Computed values

r2SCAN meta-GGA gives SiTeO5 in C2/c a volume per atom of 12.4 A^3/atom.
DFT (PBEsol) gives Cd3 Zr2 in I4/mmm a volume per atom of 20.9 A^3/atom.
r2SCAN meta-GGA gives TiMoCoSi2 in Imm2 a volume per atom of 13.2 A^3/atom.
r2SCAN meta-GGA predicts that Hf2GeSiO8 in P-1 has a volume per atom of 10.0 A^3/atom.
r2SCAN meta-GGA predicts that LaAlN2 in P21/c has a volume per atom of 14.7 A^3/atom.
r2SCAN meta-GGA predicts that Al1 Au1 Li1 in F-43m has a volume per atom of 18.1 A^3/atom.
optB86b-vdW gives As2 Be1 Cs2 Mg1 in Ibam a volume per atom of 27.4 A^3/atom.
r2SCAN+rVV10 gives CsLa3SnTe3 in Pmmn a volume per atom of 38.8 A^3/atom.
r2SCAN meta-GGA predicts that Zr3Al2Si in C2/c has a volume per atom of 19.2 A^3/atom.
r2SCAN+rVV10 predicts that tritin tetraoxide in Pbcn has a volume per atom of 16.0 A^3/atom.
r2SCAN meta-GGA gives Cu3 Se2 in Ia-3d (no spin) a volume per atom of 17.3 A^3/atom. As measured, Cu3 Se2 (P-421m) has a volume of 17.56 Å³/atom (diffraction).
r2SCAN meta-GGA predicts that titanium diarsenide in I4/mcm has a volume per atom of 17.1 A^3/atom.
HSEsol gives Cs4 Cu1 Ge2 In1 S8 in C2 a volume per atom of 30.4 A^3/atom.
r2SCAN meta-GGA predicts that HfAl2Si in I-4m2 has a volume per atom of 16.0 A^3/atom.
r2SCAN meta-GGA gives Hf2 La3 O12 Ru2 Sr1 in P1 a volume per atom of 13.2 A^3/atom.
r2SCAN meta-GGA predicts that La1 N4 Zr2 in Pnma has a volume per atom of 13.7 A^3/atom.
r2SCAN meta-GGA gives Bi1 Nb6 Te1 in P4/nmm a volume per atom of 21.4 A^3/atom.
r2SCAN meta-GGA predicts that Sc3FeC4 in Immm (no spin) has a volume per atom of 11.0 A^3/atom. Measurements on Sc3FeC4 (Immm) find a volume of 11.16 Å³/atom (293 K, diffraction).
r2SCAN+rVV10 gives KNaAg4V2O8 in P-1 a volume per atom of 15.0 A^3/atom.
r2SCAN+rVV10 gives ScZr3C3 in P2/m a volume per atom of 14.9 A^3/atom.
r2SCAN meta-GGA gives C1 Li1 N3 Ti3 in Pmmm a volume per atom of 9.5 A^3/atom.
HSEsol gives Al3 S1 Te2 in Cm a volume per atom of 28.3 A^3/atom.
r2SCAN+rVV10 gives Ga5SbAs4 in I-4 a volume per atom of 23.6 A^3/atom.
r2SCAN meta-GGA gives Na2TiMo3N6 in P63/mcm a volume per atom of 9.9 A^3/atom.